First-principles data

We ran r²SCAN on GaLiRb$_2$F$_6$ in P$\bar{6}$m2, hexagonal and found that its computed lowest direct bandgap is 5.18 eV.
When Ba$_2$NiWO$_6$ (barium nickel tungstate) in Fm$\bar{3}$m, cubic is calculated with r2SCAN+rVV10, the volume is 13.0 Å³/atom. Experiment gives it a volume of 13.12 Å³/atom (diffraction).
We ran r²SCAN on Ti3BeC in Pm-3m and found that its bulk modulus K is 160 GPa.
When Mg$_3$La$_5$ in Cmmm, orthorhombic is calculated with GGA-PBE, the magnetization M is 0.00 Bohr magnetons per atom.
We ran r²SCAN on NbLa$_3$Sb$_5$ in P$\bar{6}$2m, hexagonal (non-spin-polarized) and found that its volume is 28.1 Å³/atom.
When brunogeierite (iron orthogermanate) is calculated with GGA-PBE, the largest local moment is 3.41 Bohr magnetons, the saturation magnetization is 1.24 T, the absolute value of the spin polarization at E$_F$ is 99 % and the magnetic energy difference ΔE = E$_{other}$ − E$_{FM}$ (lowest-energy other order) is 32 meV per magnetic atom. Experimentally, it has an ordered moment of 4.05 μB (for Fe, the largest amplitude of a modulated moment, at 1.8 K, by neutron diffraction, on a powder).
When BeEuSiS$_4$ in I222, orthorhombic is calculated with r2SCAN+rVV10, the magnetization M is 1.00 Bohr magnetons per atom.
We ran PBE+U on MnF3 in C2/m and found that its density is 3.53 g/cm^3. Experiment gives MnF3 (triclinic, distorted rhombohedral, P-1) a density of 3.66 g/cm³ (powder, X-ray diffraction).
When TlF in Pbcm is calculated with r2SCAN+rVV10, the bulk modulus K is 23 GPa. Experimentally, it has a bulk modulus of 19.1 GPa.
We ran a fit to the RPA's screening (on r2SCAN's bands) on SnLa$_2$S$_5$ in Pbam, orthorhombic and found that its inverse screening radius is 1.31 Å⁻¹.
We ran GGA-PBEsol on BeNi$_2$Si in P2$_1$, monoclinic and found that its magnetization M is 0.00 Bohr magnetons per atom.
When Cr$_2$CuNaSe$_4$ in R3m, rhombohedral is calculated with r2SCAN+rVV10, the computed lowest direct bandgap is 0.80 eV.
We ran r²SCAN on FeTa$_4$P in P4/nbm, tetragonal and found that its density is 14.41 g/cm^3, its cohesive energy per atom is 7.17 eV atom⁻¹ and its D(E$_F$) is 0.462 per eV per atom. Experimentally, FeTa4P (Nb4CoSi type, P4/mcc) has a density of 14.45 g/cm³ (X-ray density, X-ray diffraction).
When Ga$_4$CsAs$_3$Se$_2$ in P$\bar{4}$m2, tetragonal is calculated with r²SCAN, the volume is 25.6 Å³/atom.
When AuNiCs$_2$O$_4$ in Amm2, orthorhombic is calculated with r2SCAN+U, the density is 5.19 g/cm^3 and the energy relative to competing phases is 6 meV/atom.
When Fe$_3$AgO$_6$ in R3, rhombohedral is calculated with r²SCAN, the largest local moment is 3.65 Bohr magnetons, the saturation magnetization is 0.34 T and the magnetic energy difference ΔE = E$_{other}$ − E$_{FM}$ (lowest-energy other order) is -160 meV per magnetic atom.
We ran DD-r2SCANH on MgAlF5 in Immm and found that its computed E$_g$ is 13.74 eV.
We ran r²SCAN on AlBeB in P$\bar{3}$m1, trigonal and found that its bulk modulus K is 143 GPa.
When phenakite (beryllium silicate) is calculated with HSE, the E$_{form}$ is -2.90 eV atom⁻¹. Experimentally, it has a formation enthalpy of -2117 kJ/mol, or -3.134 eV/atom (298 K, NIST-JANAF thermochemical tables).
When HgCuCs$_2$O$_3$ in Imma, orthorhombic is calculated with r²SCAN, the largest local moment is 0.06 Bohr magnetons, the saturation magnetization is 0.01 T and the absolute value of the spin polarization at E$_F$ is 3 %.
We ran r²SCAN on PbSc$_3$ in Pm$\bar{3}$m, cubic and found that its E$_{form}$ is -0.39 eV atom⁻¹.
When monoclinic europium oxyhydroxide is calculated with r²SCAN, the largest local moment is 5.96 Bohr magnetons, the saturation magnetization is 1.48 T and the magnetic energy difference ΔE = E$_{other}$ − E$_{FM}$ (lowest-energy other order) is 0.0 meV per magnetic atom.
We ran r²SCAN on monoclinic hafnium oxide in P2$_1$/c, monoclinic and found that its volume is 11.5 Å³/atom. Measurements on HfO2 (P21/c) find a volume of 11.53 Å³/atom (diffraction).
When RuRh3ZnAl3 in R-3m is calculated with r²SCAN, the bulk modulus K is 213 GPa.
When CsCr3As3 in P21/m is calculated with r²SCAN, the E$_{form}$ is -0.33 eV atom⁻¹.
We ran r²SCAN on NaNbSe2 in P63/mmc and found that its density is 5.56 g/cm^3 and its cohesive energy per atom is 4.34 eV atom⁻¹.
We ran PBEsol+DMFT at 600 K with U = 7.8 eV and a fixed double counting on SnNi$_9$ in P4/mmm, tetragonal (u: 7.8, double counting: fixed, kelvin: 600) and found that its proportion of states on the magnetic ions at the poorer edge of the DMFT band gap, defined as 0 if the gap is absent or set by a broad band is 0.0 %.
When Ca2Mn2NiAs3 in P63/mmc is calculated with r²SCAN, the computed E$_g$ is 0.00 eV.
We ran r²SCAN on Cu$_5$LiSi$_2$ in R$\bar{3}$m, rhombohedral and found that its volume is 11.6 Å³/atom.
We ran r²SCAN on Ga$_6$Ni$_5$ in P4/mmm, tetragonal and found that its modulus of elasticity in shear is 56.6 GPa and its tensile modulus is 152 GPa.
When Ni$_2$YSi$_2$ in I4/mmm, tetragonal is calculated with derived from the RPA on formation and cohesion (on PBEsol's orbitals), the heat released on formation per unit weight in the random phase approximation is 1.509 kJ/g.
When ThCr2Si2-type Co$_2$BaAs$_2$ in I4/mmm, tetragonal is calculated with r²SCAN, the largest local moment is 1.13 Bohr magnetons, the saturation magnetization is 0.00 T, the absolute value of the spin polarization at E$_F$ is 0.0 % and the magnetic energy difference ΔE = E$_{other}$ − E$_{FM}$ (lowest-energy other order) is -9 meV per magnetic atom.